| formula | space group | case | method | remark | result | experimental value |
|---|---|---|---|---|---|---|
| LaGaO3 | I4/mcm | - | DFT-PBE | - | V/N 12.1 Å3/atom | LaGaO3 (Pnma): volume = 11.78 Å³/atom (diffraction) |
| Li2Mg | No. 227 | +2% biaxial strain parallel to (001), zero out-of-plane strain | DFT-PBE | - | DOS near EF (about ±0.2 eV) 0.535 states/eV per atom | - |
| zircon-type LuO4V | No. 141 | uniaxial strain ∥ [001]: +3% | PET-OMat-S (machine-learned potential) | - | V/N 13.2 Å3/atom | unstrained LuO4V (I41/amd): volume = 12.80 Å³/atom (298 K, diffraction) |
| AsCl2KMo | No. 187 | in the KTiAsCl2 lattice | DFT (LDA) | - | DOS near EF (about ±0.2 eV) 0.278 states/eV per atom; DOS spin polarization near EF -27.17 %; largest local spin magnetic moment μ_spin 1.093 μB | - |
| Co2Si6Zr | No. 164 | - | PET-OMAD-S (machine-learned potential) | - | V/N 14.3 Å3/atom | - |
| HfNbO6Sr2 | No. 123 | - | DFT-PBEsol | - | V/N 13.4 Å3/atom | - |
| AgCuSn2 | No. 164 | - | DFT-PBE | without LO-TO splitting | ω_max(Γ) 186 1/cm | - |
| LaN2Y | No. 123 | - | HSEsol | - | computed smallest direct gap 0.311 eV | - |
| Nb3Te4 | P63/m | - | DFT-r2SCAN | - | heat of formation -0.56 eV/atom | - |
| Br6Rb2Se | No. 225 | - | DFT-PBEsol | - | V/N 31.9 Å3/atom | - |
| AsB3InN3 | No. 156 | - | GFN1-xTB (tight binding) | - | lowest zone-center optical phonon frequency (negative if imaginary) 21.49 1/cm | - |
| Bi2Te3-type In2Te3 | - | (0001) biaxial strain, ε = +1.2% | PBE+D2 | - | DOS near EF (about ±0.2 eV) 0.278 states/eV per atom | - |
| NbP | No. 109 | uniaxial strain ∥ [001]: -1% | DFT-PBEsol | - | unit cell dimension a 3.328 Å; lattice parameter c 11.17 Å; crystal density 6.652 g/cm3; mean distance to the closest neighbouring atom 2.512 Å; shortest bond length from Nb to its first coordination sphere 2.512 Å; maximum first-shell bond length around niobium 2.523 Å | unstrained NbP (NbP type, room-temperature phase, I41md): a = 3.325, c = 11.38 Å; unstrained NbP (tetragonal, I41md): density = 6.5 g/cm³ (298 K) |
| AlGa5N6 | No. 156 | (10-10) biaxial strain, ε = -1.2% | DFT-PBE | - | energy relative to the unstrained structure 3.907 meV/atom; mean in-plane stress σ∥ (positive = tensile) -4.557 GPa | - |
| Ag2F4Mn | No. 139 | in the K2MnF4 lattice | DFT-PBEsol | - | magnetic moment 0.00 μ_B/atom | - |
| MoS8Sn3 | No. 187 | - | r²SCAN+D3(BJ) | - | crystal density 4.591 g/cm3; mean distance to the closest neighbouring atom 2.551 Å; unit cell dimension a 3.474 Å; lattice parameter c 24.53 Å; mean distance between the tin site and the 6 closest atoms 2.572 Å | - |
| Nb2P3Ta | No. 8 | uniaxial strain ∥ [010]: -4.5% | DFT-PBE | - | computed bandgap energy 0.00 eV | - |
| MoAsBr | R3m | at 2 GPa | PBE+D3(BJ) | - | computed smallest direct gap 0.782 eV | - |
| NaRbSe | No. 216 | - | MACE-MPA-0 (machine-learned potential) | - | heat of formation -0.98 eV/atom | - |
| GeIn2O7Si | No. 8 | - | DFT-PBEsol | - | V/N 12.5 Å3/atom | - |
| AuLiO | No. 139 | in the LiAgO lattice | MACE-MPA-0+D3(BJ) (machine-learned potential) | without LO-TO splitting | ω_max(Γ) 730 1/cm | - |
| CdCrMn6O12 | No. 148 | - | PBE+U | - | heat of formation -1.93 eV/atom | - |
| Mg3S2Te | No. 156 | - | SevenNet-0 (machine-learned potential) | - | B0 43 GPa | - |
| BiNaO6Zr2 | No. 146 | +2% biaxial strain parallel to (10-10), zero out-of-plane strain | DFT (LDA) | - | computed smallest direct gap 3.405 eV | - |
| PrNi2Sn3 | Cmcm | - | DFT-PBE | - | unit cell dimension a 11.96 Å; unit-cell edge length b 7.932 Å; lattice parameter c 5.433 Å | - |
| Pb2RuNbO6 | P4/mcc | - | DFT-PBEsol | doubtful: it includes the strain energy of another functional's geometry | heat of formation -1.69 eV/atom | - |
| Cd2MgS3 | No. 186 | at p = 1.5 GPa | DFT-PBE | - | V/N 24.4 Å3/atom | - |
| Mo3S4Se2 | - | sheet | PBE0@PBE | doubtful | CBM depth below vacuum 3.03 eV | - |
| AsMnNa | No. 129 | +2.4% biaxial strain parallel to (110), zero out-of-plane strain | DFT-PBEsol | - | mean distance to the closest neighbouring atom 2.681 Å; shortest bond length from Na to its first coordination sphere 3.045 Å; maximum first-shell bond length around sodium 3.627 Å | - |
| HfS2 | - | 2D sheet | DFT-PBEsol | - | heat of formation -1.61 eV/atom | - |
| HfNbO4 | No. 11 | - | DFT-PBE | - | V/N 11.2 Å3/atom | - |
| ordered GeS0.5Se0.5 | No. 166 | - | rev-vdW-DF2 | - | crystal density 5.047 g/cm3; mean distance to the closest neighbouring atom 2.743 Å; unit cell dimension a 3.908 Å; lattice parameter c 19.12 Å; shortest distance between germanium and a neighbouring atom 2.724 Å | - |